Calculated properties

Compound; Symmetry; Case; Method; Remark; Result; expt.
marcasite-type ruthenium diantimonide; -; (010) surface, 6.7 Å film; PET-MAD-S 1.6 (machine-learned potential); -; γ_surf 1.20 J/m^2; -
KNi2Se2; I4/mmm; -; PET-MAD-S 1.6 (machine-learned potential); -; mean atomic volume 20.0 Å³ per atom; volume = 20.49 Å³/atom (300 K, diffraction)
Ga2AlNP2; No. 44; (100) surface, 3.6 Å film; PET-OMat-S (machine-learned potential); -; γ_surf 0.62 J/m^2; -
ordered PtS0.5Se1.5; No. 10; -; PBE+D3(BJ); -; mean interlayer spacing ⟨d⟩ 9.596 Å; -
ordered Sn0.125Ge0.125Si0.75; No. 111; Bi substitutional on Sn (BiSn), 1 in 4; rev-vdW-DF2; doubtful: it includes the strain energy of another functional's geometry; ΔE_sub 1.12 eV; -
Sb2SeTe2; -; neutral Te-on-Se antisite in a sheet, 35-atom cell; HSE06; -; "calculated maximum gap around the Fermi energy 1.260 eV; calculated E_LUMO − E_HOMO 1.260 eV"; -
ilmenite-type zinc tin trioxide; No. 148; neutral interstitial O (O(i)), 40-atom cell; PBE; -; displacement d_max of the most displaced host atom 0.712 Å; -
HfVN2; No. 187; -; PBE; -; mean atomic volume 10.2 Å³ per atom; -
Pt4Pd; No. 12; (100) surface, 8.0 Å film; PBEsol; -; WF 5.62 eV; -
ordered Cd0.5Zn0.5Te; No. 25; Cl substitutional on Te (ClTe) (site 4 of 6), 8.33% Cl; PBE; -; "lattice parameter a 4.583 Å; b-axis lattice constant 4.580 Å; cell length c 19.21 Å; average bond length at the dopant site (4 nearest neighbors) 3.042 Å; relative change in mean atomic volume 2.521 %"; -
HfZrSe2Te2; No. 156; Bi substitutional on Te (BiTe) (next to 3 Zr), 25% Bi; LDA; -; N(E) within ~0.4 eV of EF 0.320 states/eV per atom; -
Ti2CSn MAX phase; No. 194; (11-20) surface, 6.3 Å film; PBE; -; γ_surf 2.02 J/m^2; -
PdTeSe; No. 156; (11-20) surface, 3.9 Å film; PBEsol; -; "mean nearest-neighbour (NN) spacing 2.533 Å; z_max − z_min of the slab's atomic positions 2.881 Å; closest atom–atom distance 2.527 Å"; -
BaCd2CTe; P3m1; I substituting for Te, 1 in 6; PBE; -; ΔE_sub 0.32 eV; -
Ba2PbTi3O9; No. 156; -; PBE; doubtful: the cell and its end members may not have kept one structure; formation energy referenced to the R3m phases of BaTiO3 and PbTiO3 2.728 meV/atom; -
GeBi2Sb2Te7; No. 156; Zr substitutional on Bi (ZrBi) (site 2 of 2), 1 in 6; rev-vdW-DF2; -; "lattice parameter a 4.362 Å; cell length c 23.48 Å; average bond length at the dopant site (6 nearest neighbors) 2.954 Å; relative change in mean atomic volume -0.248 %"; -